Calculations on FeNTi₃ in #221 with PBEsol yield a magnetic moment of 0.4 Bohr magnetons per atom. Calculations on YNiNbO5 in Pbam with r²SCAN+U yield a magnetic moment of 0.0 Bohr magnetons per atom. With r2SCAN, we obtain for La2NbO5 in C2/m a formation energy per atom of -3.4 eV atom⁻¹. With r2SCAN, we obtain for NaAg2Cu2Fe5Se10 in I-4 a G-modulus of 14 GPa and a Young's modulus E of 40 GPa. As measured, ISbSe (Pnma) has a band gap of 1.66 eV. Calculations on ISbSe in #62 with HSE06 yield a calculated energy band gap of 2.0 eV. In the lab, OZn (P63mc) shows a volume of 11.90 Å³/atom (298 K, diffraction). Calculations on OZn in #205 with r2SCAN yield an average volume per atom of 11 A^3/atom. With r²SCAN+U, we obtain for Co₂IrO₄ in #61 a max. atomic moment of 2.43 μ_B, a spontaneous magnetization of 0.00 T and a lowest energy among non-FM spin configurations, referenced to FM of -31 meV per magnetic atom. Calculations on FMoS₄V in #1 with r²SCAN+rVV10 yield an average volume per atom of 18 A^3/atom. Calculations on PtGe3 in Cmcm with r2SCAN yield a formation energy per atom of 0.1 eV atom⁻¹. With r2SCAN, we obtain for NaCa6NiGe2O12 in R32 a formation energy per atom of -2.5 eV atom⁻¹. Calculations on CoFeGe₂ in #160 with r2SCAN (remark: the magnetic order is undecided) yield a magnetic moment of 0.0 Bohr magnetons per atom. Calculations on GaAlO3 in R32 with derived from r²SCAN and from AFQMC on cohesion (with the RPA's size correction) yield an AFQMC cohesive energy density of 0.627 eV/Å³. Calculations on BaCo₂O₄ in #36 with HSE06 yield a calculated E_g^dir of 2.83 eV. Calculations on Cu₂MoO₅ in #88 with r²SCAN+U yield a max. atomic moment of 0.60 μ_B, a spontaneous magnetization of 0.00 T and a lowest energy among non-FM spin configurations, referenced to FM of -18 meV per magnetic atom. Calculations on HfMnZn₂ in #164 with r2SCAN yield a magnetic moment of 0.0 Bohr magnetons per atom. With r²SCAN+rVV10, we obtain for Se₅Ta₂ in #12 a formation energy per atom of -0.8 eV atom⁻¹. With PBEsol+DMFT at 600 K with a fixed double counting, we obtain for FeNZr₂ in #11 (double counting: fixed, bands: pbesol, kelvin: 600) a relative DMFT spectral weight of the magnetic ions at the poorer gap edge (taken as 0 for no gap or a gap set by a wide band) of 0.00 %. Calculations on Co₂Pd₃ in #139 with r2SCAN yield a magnetic moment of 1.0 Bohr magnetons per atom. With r²SCAN+rVV10, we obtain for GaAlSbSe in P-3m1 a ρ_calc of 4.61 g/cm^3, an energy relative to the most stable decomposition products of 87 meV atom⁻¹, a cohesion energy of 3.50 eV atom⁻¹ and a density of states at the Fermi level of 0.03 per eV per atom. With r2SCAN, we obtain for NiO₃Te in #62 a magnetic moment of 0.0 Bohr magnetons per atom. With r²SCAN+U, we obtain for Ba₂MnO₄ in #139 a B_0 of 109 GPa. With r²SCAN+U, we obtain for Fe₄NiO₈Zn in #216 a formation energy per atom of -1.6 eV atom⁻¹. Calculations on the (101) surface plane of CrSi₃Ta₄ in #140 with r2SCAN yield a vacuum work function of 4.3 eV. With r2SCAN, we obtain for CNbV₂ in #63 a B_0 of 256 GPa.